Within r2SCAN with independent particles and HSE06's gap, at 589 nm, Nb2Sb3O8(BO3) (space group P-1) is found to have a birefringence at 589 nm, if that lies below the direct gap of 0.060 and a refractive index at 589 nm, if that lies below the direct gap of 2.27.
Within HSE, Au2 Ba1 S2 (space group I41/amd, #141) is found to have a calculated least direct gap of 2.49 eV. Measurements on it find an optical gap of 2.49 eV (at an unstated temperature).
Within r2SCAN+U, cesium manganese iodide (space group P63/mmc, #194) is found to have a calculated band gap of 3.42 eV.
Within r²SCAN, As2 Au2 Cs3 Cu1 (space group C2/m, #12) is found to have a formation energy of -0.54 eV/atom.